{"compound": "CaMn4Fe3O12", "space_group": "Im-3", "system": "(211)-oriented surface", "method": "r2SCAN", "remark": "perhaps lowered by a distortion", "surface energy γ [J m-2]": 1.1}
{"compound": "ZrNbO4", "space_group": "P-1", "method": "r²SCAN+DMFT at 600 K, paramagnetic", "largest unscreened (instantaneous) local moment along one axis within DMFT [μ_B]": 1.56, "largest long-lived local moment of the paramagnet along a single axis from dynamical mean-field theory [μ_B]": 0.80, "energy gap from paramagnetic DMFT [eV]": 0.0}
{"compound": "TaFe2", "space_group": "Fd-3m", "method": "r2SCAN", "mean atomic volume [A^3/atom]": 13}
{"compound": "Nb5N2", "space_group": "C2221", "method": "r2SCAN", "enthalpy of formation [eV/atom]": -0.9}
{"compound": "Ba3LaTiV3O12", "space_group": "R-3m", "method": "r2SCAN", "enthalpy of formation [eV/atom]": -3.2}
{"compound": "TiV2Mn4Ga", "space_group": "I4/mmm", "method": "r2SCAN", "B0 [GPa]": 102}
{"compound": "CrSe", "space_group": "P4/nmm", "method": "r2SCAN", "enthalpy of formation [eV/atom]": -0.6}
{"compound": "mercuric telluride", "space_group": "Pnma", "method": "rev-vdW-DF2", "mean atomic volume [A^3/atom]": 32, "measured": "HgTe (F-43m): volume 33.50 Å³/atom (diffraction)"}